We ran r2SCAN on BaMnSb2 (No. 139) (at 8 GPa) and found that its lattice constant a is 4.301 Å, its cell parameter along the c axis is 23.12 Å, its volumetric mass density is 6.767 g cm⁻³, its average nearest-neighbor distance ⟨d_NN⟩ is 2.953 Å, its minimum first-shell distance around Mn is 2.685 Å and its maximum first-shell Mn–neighbour separation r_max is 2.685 Å. As measured, BaMnSb2 (I4/mmm) at ambient pressure has a = 4.53, c = 24.34 Å (diffraction). When AuNiSe2 (No. 38) (at 6 GPa) is calculated with LAK (remark: doubtful: it relaxed to a cell whose proportions differ from the given one's by over 8%), the atomic volume is 21.0 A^3/atom. We ran PBE on Cu2CoNi (No. 119) and found that its magnetization M is 0.54 μB/atom. When TaWCo6 (No. 123) (+1.6% biaxial strain in the (001) plane) is calculated with EAM (force field), the atomic volume is 12.3 A^3/atom. When AgNi (No. 123) (-2.4% uniaxial strain along [001]) is calculated with PBEsol, the atomic volume is 13.4 A^3/atom. We ran MACE-MPA-0 (machine-learned potential) on Sn2ZrTiO4S2 (I4mm) and found that its atomic volume is 17.5 A^3/atom. When Ge7C (No. 156) is calculated with PET-OMat-S (machine-learned potential), the stiffness matrix element C44 is 40.56 GPa. We ran PBEsol on MgZn3O4 (No. 115) (+3% uniaxial strain along [110]) and found that its atomic volume is 11.8 A^3/atom. We ran PBEsol on Se (Pmma) (+2.4% biaxial strain in the (100) plane, other dimensions held) (remark: doubtful) and found that its average Fermi velocity is 10.90 10⁵ m/s. When CdZnTe2 (R3m) (+2.4% shear strain between [1-100] and [0001]) is calculated with HSE06@PBE, the calculated band gap is 1.51 eV. We ran PBE0 on CdHgSe2 (No. 115) and found that its calculated min. direct gap is 1.183 eV. When NaBiV2O6 (No. 1) is calculated with PBE+U, the magnetization M is 0.00 μB/atom.